First-principles data

r2SCAN+D3(BJ) gives W3MoSe5STe2 (space group Pm) a hole effective mass (harmonic mean over directions) of 0.982 m_e and an enthalpy of mixing ΔH_mix from the Pm end members W3MoS6Te2 and W3MoSe6Te2 of 6.049 meV per atom.
r2SCAN predicts that Ba3SrPb4 (space group Cm) has a DOS near EF (about ±0.4 eV) of 0.414 states/eV per atom.
r2SCAN gives the (110) surface plane of C49-titanium disilicide (10.3 Å thick layer) (remark: doubtful: it includes the strain energy of another functional's geometry) a specific surface energy of 1.95 J/m2.
HSE06@PBE predicts that hexagonal lanthanum oxide (space group P-3m1) has a theoretical VBM–CBM gap of 5.73 eV. Measurements on it find a band gap of 5.4 eV (single crystal, optical absorption edge).
r2SCAN+D4 gives an ultrathin sheet of Bi3SbTe6 (space group Cm) (2-layer slab) (remark: doubtful) an ionization energy of 5.22 eV.
PW91 predicts that the V(Se)^0 defect (next to 1 Ga) in a sheet of GaIn2Se4 (28 atoms/cell) (remark: doubtful) has a work function Φ of 4.09 eV.
PBEsol predicts that the (010) surface plane of ordered Cd0.25Zn0.75O (space group Cm) (5.0 Å thick layer) has an E_vac − E_CBM of 4.65 eV.
revPBE gives the Pt(Co) defect in NiCoFe (space group I4mm) (site fraction 1/9) a DOS near EF (about ±0.4 eV) of 1.004 states/eV per atom, a spin polarization near the Fermi level of -58.73 %, a total spin moment ms of the cell of 42.92 Bohr magnetons and a highest spin moment of any atom of 2.612 Bohr magnetons.
r2SCAN gives the (001) surface of Ti2CrN3 (space group Immm) (13.2 Å film) (remark: doubtful: it includes the strain energy of another functional's geometry) a specific surface energy of 2.74 J/m2.
vdW-DF-C09 predicts that the (10-10) surface plane of barium zincate (space group P3121) (6.8 Å thick layer) has a theoretical minimum vertical band gap of 2.083 eV.
PBE+D3(BJ) gives an ultrathin sheet of InSbTe3 (space group R3m) (1L) a ⟨dNN⟩ of 2.967 angstrom, a vertical height h between the lowest and highest atoms of 7.125 angstrom and a cell length a of 4.236 angstrom.
vdW-DF-cx predicts that an ultrathin sheet of orthorhombic germanium selenide (3-layer slab) has an E_vac − E_CBM of 3.73 eV. Measurements on GeSe (Pnma) find an electron affinity of 4.27 eV (ionisation energy less the band gap).
PBEsol gives the O(i)^0 defect in 6H-silicon carbide (space group P63mc) (48 atoms/cell) a maximum change in position of a host atom of 0.475 angstrom.
r2SCAN predicts that a neutral Sn-on-Si antisite (next to 3 Si and 1 Sn) in SnSi2 (space group C2/m) (36-atom cell, Sn-rich) has an E_f of 0.33 eV.
optB88-vdW predicts that the (100) surface plane of hafnium germanate (space group Cmmm) (13.1 Å thick layer) has a theoretical minimum vertical band gap of 1.101 eV.
PET-OMAD-S (machine-learned potential) gives ordered Hf0.5Zr0.5N (space group P4/mmm) an elastic modulus C44 of 106.2 GPa, a ν_VRH of 0.260, a longitudinal acoustic velocity (polycrystalline average) of 6.482 km s⁻¹, a speed of sound (shear waves, polycrystal) of 3.690 km s⁻¹ and a ΘD (elastic) of 539.9 K.